Simulation summary

Within DFT-LDA, GeIn₂Sb₂Te₇ [P3m1] is found to have an average volume per atom of 29.5 Å^3/atom.
Within DFT (PBEsol), CaZn2NSb [Pmmm] (at 1.5 GPa) is found to have an average volume per atom of 17.1 Å^3/atom.
Experimentally, SiC (P3m1) has a volume of 10.33 Å³/atom (diffraction). Within DFT (PBE), 15R-silicon carbide is found to have an average volume per atom of 10.5 Å^3/atom.
Within PBE+U, Li₂CdCoF₇ [Ima2] is found to have an average volume per atom of 12.9 Å^3/atom.
In experiments on CuBr (F-43m), the volume is 23.09 Å³/atom (diffraction). gamma-CuBr [F-43m] was studied in rSCAN, where its average volume per atom equals 22.8 Å^3/atom.
When CaF2 (Fm-3m) is measured, the volume is 13.58 Å³/atom (diffraction). calcium fluoride (CaF₂) [P4/mmm] was studied in DFT (r2SCAN), where its average volume per atom equals 13.7 Å^3/atom.
Within DFT (PBE), L12 Pd₃Au [Pm3̄m] (ε_biax = +1% in the (110) plane) is found to have an average volume per atom of 16.1 Å^3/atom.
In₂AsSb [P4̄m2] (under 3 GPa pressure) was studied in RPBE, where its average volume per atom equals 32.4 Å^3/atom.
Within SevenNet-l3i5 (machine-learned potential), Mg₄SeTe₃ [P3m1] (ε_biax = +0.5% in the (0001) plane) is found to have an average volume per atom of 32.7 Å^3/atom.
KAgBr2 [P-3m1] (at 2 GPa) was studied in DFT (r2SCAN), where its average volume per atom equals 27.6 Å^3/atom.
Within DFT (PBEsol), Co₂AlO₄ [Fd3̄m] is found to have an average volume per atom of 9.7 Å^3/atom.
Ge₂Si [P3m1] was studied in revPBE, where its average volume per atom equals 23.1 Å^3/atom.